Simulation summary

Within SevenNet-l3i5 (machine-learned potential), BaNbSb2 (space group No. 139) is found to have a bulk modulus of 50 GPa. Measurements on CoTi (Pm-3m) find a bulk modulus of 154 GPa. Within PBEsol, CoTi (space group No. 221) is found to have a bulk modulus of 177 GPa. CoCs2I6Mn (space group No. 164) was studied in PET-OMat-S (machine-learned potential), where its bulk modulus equals 9 GPa. As measured, SnO2 (Pbcn) has a bulk modulus of 208 GPa (powder, X-ray diffraction in a diamond anvil cell). Within PBEsol, α-PbO2-type tin dioxide (space group No. 60) is found to have a bulk modulus of 183 GPa. Within rev-vdW-DF2, boron antimonide (space group No. 187) is found to have a bulk modulus of 48 GPa. Al2FeLa3O9 (space group No. 123) was studied in MACE-MPA-0 (machine-learned potential), where its bulk modulus equals 187 GPa. Sc3BSn (space group Pm-3m) (on the lattice of Sc3BPb) was studied in PET-OMat-S (machine-learned potential), where its bulk modulus equals 81 GPa. cubic perovskite KBiO3 (space group Pm-3m) was studied in LDA, where its bulk modulus equals 94 GPa. When CuGaO2 (delafossite, R-3m) is measured, the bulk modulus is 202 GPa (powder). 2H delafossite copper gallium oxide was studied in PBE, where its bulk modulus equals 150 GPa. Cd3S5TeZn3 (space group No. 156) was studied in Stillinger-Weber (force field), where its bulk modulus equals 82 GPa. When Co (Fm-3m) is measured, the bulk modulus is 187 GPa (fcc). beta-cobalt was studied in EAM (force field), where its bulk modulus equals 175 GPa. Al3Zn5 (space group No. 22) was studied in PET-OMat-S (machine-learned potential), where its bulk modulus equals 63 GPa. Experiment gives unstrained Bi2CaMg2 (P-3m1) a bulk modulus of 37 GPa (synchrotron XRD in a diamond anvil cell). Bi2CaMg2 (space group No. 164) (with the lattice vectors of CaMg2Sb2) was studied in r²SCAN, where its bulk modulus equals 49 GPa. MgSiSr (space group No. 129) was studied in r²SCAN, where its bulk modulus equals 46 GPa. Within revPBE, LiInTe2 (space group P-4m2) is found to have a bulk modulus of 23 GPa. Within MACE-MPA-0 (machine-learned potential), Ag7AuGaIn (space group No. 6) is found to have a bulk modulus of 73 GPa. Within PBE, AlAs3In2 (space group No. 119) is found to have a bulk modulus of 54 GPa. CdIMgP (space group No. 156) was studied in PET-OMAD-S+D3(BJ) (machine-learned potential), where its bulk modulus equals 31 GPa. FeHI (space group No. 194) was studied in SevenNet-0 (machine-learned potential) (remark: not the ground state; doubtful: it relaxed to a cell whose proportions differ from the given one's by over 8%), where its bulk modulus equals 36 GPa. F6Rb2Th (space group No. 189) was studied in PBEsol, where its bulk modulus equals 45 GPa. Within PBEsol, Co4SiGe3 (space group R3) is found to have a bulk modulus of 197 GPa. Within PET-OMAD-S (machine-learned potential), Sn4S5Se3 (space group R3m) is found to have a bulk modulus of 38 GPa. Experimentally, unstrained NiAl (Pm-3m) has a bulk modulus of 158 GPa. Within EAM (force field), nickel monoaluminide (space group No. 123) (with the lattice vectors of TiAl) is found to have a bulk modulus of 45 GPa. Within r²SCAN, CaO2Sn (space group No. 99) is found to have a bulk modulus of 37 GPa.